Simulation summary

When CsVTeO6 (Imma) is calculated with DFT-HSE06, the calculated least direct gap is 2.89 eV. We ran DFT-r2SCAN on LiDyS₂ (P6₃mc) (remark: 4f levels left out) and found that its calculated least direct gap is 3.16 eV. When CsRbWO₄ (Pnma) is calculated with HSEsol, the calculated least direct gap is 6.35 eV and the density is 5.18 g/cm³. When CaTiN₂ (I4̄2d) is calculated with DFT-HSE06, the calculated least direct gap is 3.83 eV. When NaYS₂ (R3̄m) is calculated with HSEsol, the calculated least direct gap is 4.06 eV, the density is 3.31 g/cm³ and the energy above competing phases is -139 meV/atom. Experiment gives PbO (P4/nmm) a smallest direct gap of 2.84 eV (300 K, optical absorption). We ran DFT-HSE06 on PbO (Ibam) and found that its calculated least direct gap is 3.33 eV. When Na₂Ti₂As₂O (I4/mmm) is calculated with DFT-r2SCAN, the calculated least direct gap is 0.32 eV. When Tl₂Cd₃PoTe₃ (P3̄m1) is calculated with DFT-HSE06, the calculated least direct gap is 0.82 eV.